Calculated properties

CdI2-type hafnium(IV) selenide; r²SCAN+D3(BJ); cell volume per atom: 25.2 Å³ per atom
RbLiMgSe2 (I-4m2); hybrid DFT (HSE06); cell volume per atom: 26.4 Å³ per atom
MgIn2HfO6 (R3); DFT (PBEsol) (remark: without LO-TO splitting); top zone-centre optical mode: 654 cm^-1
Al6PAs4Sb (P3m1); DFT (LDA); formation energy: -0.42 eV/atom
ordered YHf0.75Zr0.25Sb (C2/m); HISS; cell volume per atom: 25.0 Å³ per atom
Al2B2N2SbAs (Cm), on the lattice of Ga2B2N2SbAs; DFT (PBEsol); lowest optical phonon frequency at Γ (imaginary shown as negative): 84.83 cm^-1
NiBiSe (Pmn21); optPBE-vdW; formation energy: -0.23 eV/atom
Al2B3P4Sb (R3m); DFT (r2SCAN); cell volume per atom: 16.5 Å³ per atom
La3YS6 (P3m1), -0.5% biaxial strain in the (11-20) plane; DFT (r2SCAN); strain perpendicular to the (11-20) plane: 0.601 %
YTiB4 (P6/mmm); PBEsol+DMFT; maximum dynamically screened moment of a d shell in the paramagnetic state: 0.009 Bohr magnetons; highest instantaneous on-site magnetic moment of the d electrons: 1.536 Bohr magnetons; quasiparticle mass enhancement 1/Z: 1.042
CsLiSeO4 (F-43m); WC; cell volume per atom: 19.8 Å³ per atom
ordered Ga0.8Al0.2P0.8Sb0.2 (Imm2), -2% biaxial strain in the (001) plane; hybrid DFT (HSE06); a-axis length: 3.876 Å; cell length b: 19.43 Å; c-axis length: 5.690 Å; ρ_calc: 4.274 g/cm³; mean distance to the closest neighbouring atom: 2.376 Å; minimum first-shell coordination distance d_min of P: 2.348 Å
Ca2Br7Cl (P1); DFT (r2SCAN); cell volume per atom: 31.3 Å³ per atom
ordered In0.6Al0.4P0.8Sb0.2 (Imm2), +1.6% uniaxial strain along [100]; DFT (PBEsol); calculated energy band gap: 0.62 eV
ZrTi2SSe5 (P3m1); rVV10; cell volume per atom: 23.1 Å³ per atom
rhombohedral BiAlO3; DD-RSH-CAM; calculated energy band gap: 4.71 eV
Sr3YAl8 (P3m1); PET-OMat-S (machine-learned potential); shear modulus (VRH average): 42.21 GPa; isotropic Young's modulus in the Voigt–Reuss–Hill (VRH) scheme: 100.6 GPa; C11: 114.9 GPa; C12: 24.61 GPa; C13: 25.51 GPa; C33: 109.0 GPa
silver gallium diselenide (P-4m2); DFT (PBEsol); formation energy: -0.38 eV/atom; vs experiment: AgGaSe2 (I-42d): formation enthalpy = -239.4 kJ/mol (298 K, EMF)
Ti4Mn (I4/m), on the lattice of Ti4Mo; DFT (r2SCAN) (remark: without LO-TO splitting); top zone-centre optical mode: 270 cm^-1
TlSiP (R3m), on the lattice of AlSiP; DFT (PBEsol); density of states within about 0.2 eV of the Fermi energy: 0.072 states/eV per atom
Cu6TaVSe8 (P-4m2); PET-OMat-S (machine-learned potential); cell volume per atom: 22.8 Å³ per atom
Ba4SbI4Cl (Immm); hybrid DFT (HSE06); directionally averaged hole effective mass (harmonic mean): 0.727 m₀
NaSr2LaSe4 (P2/m), -1% biaxial strain in the (001) plane; DFT (r2SCAN); lowest optical phonon frequency at Γ (imaginary shown as negative): 64.86 cm^-1; average high-frequency dielectric constant: 5.136; long-wavelength index of refraction (isotropic average): 2.266
Al2B3N5 (I-4m2), at 8 GPa; r²SCAN+D4; total (electronic + ionic) dielectric constant: 8.9
CsBaSb (P4/nmm); DFT (PBEsol) (remark: without LO-TO splitting); top zone-centre optical mode: 100 cm^-1
Ga2SiS (I-42d); r²SCAN+D4; cell volume per atom: 21.3 Å³ per atom
FrRb2TaO4 (I-42m), -2% biaxial strain in the (001) plane; DFT (PBEsol); strain energy per atom: 1.914 meV/atom; average in-plane stress (tensile positive): -0.563 GPa
ZrIrBi (F-43m); DD-RSH-CAM; calculated minimum direct band gap: 0.911 eV
K2CaH3F (Immm), +1% biaxial strain in the (001) plane, other dimensions held; DFT (PBEsol); strain energy per atom: 0.658 meV/atom; average in-plane stress (tensile positive): 0.722 GPa
InAlSe3 (C2/m), at 3 GPa; rVV10; calculated energy band gap: 0.31 eV
YBiO2F2 (P-4m2); TM; median optical transition energy E_med: 6.833 eV
yttrium disilicide (P6/mmm), +1.6% uniaxial strain along [0001]; hybrid DFT (HSE06); cell volume per atom: 19.0 Å³ per atom; vs experiment: unstrained YSi2 (P6/mmm): volume = 17.53 Å³/atom (diffraction)